Calculated properties

CeFeGe3 (I4mm), pressurized to 2.5 GPa by DFT-r2SCAN (remark: without LO-TO splitting) -> highest phonon wavenumber at q = 0 (without LO–TO splitting) 336 cm-1
LiNi2P2 (I4/mmm), +4.5% biaxial strain parallel to (001) by DFT-r2SCAN -> lattice constant a 3.908 Å, cell length c 8.836 Å, calculated density 4.585 g cm⁻³, mean nearest-neighbour (NN) spacing 2.364 Å, shortest P–neighbor distance in the first coordination shell 2.184 Å, longest P bond length in the first coordination shell 2.251 Å [measured: unstrained LiNi2P2 (I4/mmm): a = 3.764, c = 9.202 Å (diffraction)]